| Compound | Symmetry | Case | Functional | Remark | Result | experiment |
|---|---|---|---|---|---|---|
| orthorhombic Al3Cu2Co | Fmm2 | - | PW91 | - | electronic DOS in a window of about ±0.2 eV centered on the Fermi energy 0.488 states/eV per atom | - |
| hexagonal AlNi | P63/mmc | - | PBE | - | electronic DOS in a window of about ±0.2 eV centered on the Fermi energy 0.337 states/eV per atom | - |
| CuAl5 | Amm2 | - | r²SCAN | - | electronic DOS in a window of about ±0.2 eV centered on the Fermi energy 0.371 states/eV per atom | - |
| fcc Nb | - | - | LDA | - | electronic DOS in a window of about ±0.2 eV centered on the Fermi energy 1.490 states/eV per atom; total energy with respect to the body-centered cubic phase 360.2 meV/atom | - |
| rhombohedral Nb2VZr2N5 | R3m | - | r2SCAN+rVV10 | doubtful | electronic DOS in a window of about ±0.2 eV centered on the Fermi energy 0.512 states/eV per atom | - |
| trigonal NbTaTiC3 | P3m1 | - | PBEsol | - | electronic DOS in a window of about ±0.2 eV centered on the Fermi energy 0.322 states/eV per atom | - |
| tetragonal VHf2CN2 | I4mm | - | LDA | not the ground state | electronic DOS in a window of about ±0.2 eV centered on the Fermi energy 0.525 states/eV per atom; max. atomic spin moment ms 0.003 μB | - |
| cubic PbFe3 | Fm-3m | - | r²SCAN | - | electronic DOS in a window of about ±0.2 eV centered on the Fermi energy 0.908 states/eV per atom; mean Fermi velocity ⟨vF⟩ 3.125 10⁵ m/s; spin polarisation in the vicinity of the Fermi level -64.38 %; max. atomic spin moment ms 2.804 μB | - |
| orthorhombic NbHfB2 | Pmn21 | - | LDA | - | electronic DOS in a window of about ±0.2 eV centered on the Fermi energy 0.347 states/eV per atom | - |
| tetragonal Pt2Co3Fe5 | P4/mmm | - | r²SCAN | - | electronic DOS in a window of about ±0.2 eV centered on the Fermi energy 0.498 states/eV per atom; spin polarisation in the vicinity of the Fermi level -49.49 %; max. atomic spin moment ms 3.051 μB | - |
| orthorhombic Mn2OTe | Pmm2 | on the lattice of Mn2OSe | PBEsol | - | electronic DOS in a window of about ±0.2 eV centered on the Fermi energy 0.389 states/eV per atom; mean Fermi velocity ⟨vF⟩ 2.543 10⁵ m/s; max. atomic spin moment ms 3.198 μB | - |
| rhombohedral AlAgPd2Li4 | R-3m | on the lattice of Li4Au2AgAl | PBEsol | - | electronic DOS in a window of about ±0.2 eV centered on the Fermi energy 0.329 states/eV per atom | - |
| TiGeSi | Fdd2 | - | r²SCAN | - | electronic DOS in a window of about ±0.2 eV centered on the Fermi energy 0.344 states/eV per atom | - |
| orthorhombic B4N3Sb | Pmm2 | - | PBE+D3(BJ) | - | electronic DOS in a window of about ±0.2 eV centered on the Fermi energy 0.315 states/eV per atom | - |
| FeCo9 | P-6m2 | at 3 GPa | PBE | - | electronic DOS in a window of about ±0.2 eV centered on the Fermi energy 0.943 states/eV per atom; spin polarisation in the vicinity of the Fermi level -60.82 %; max. atomic spin moment ms 2.349 μB | - |
| tetragonal Cr2SrAs2 | I4/mmm | +3.6% uniaxial strain along [001] | BLYP | - | electronic DOS in a window of about ±0.2 eV centered on the Fermi energy 0.662 states/eV per atom; max. atomic spin moment ms 2.412 μB | Cr2SrAs2 (I4/mmm): ordered moment 1.9 μB (for Cr, give or take 0.1, at 12 K, by neutron diffraction, on a polycrystal) |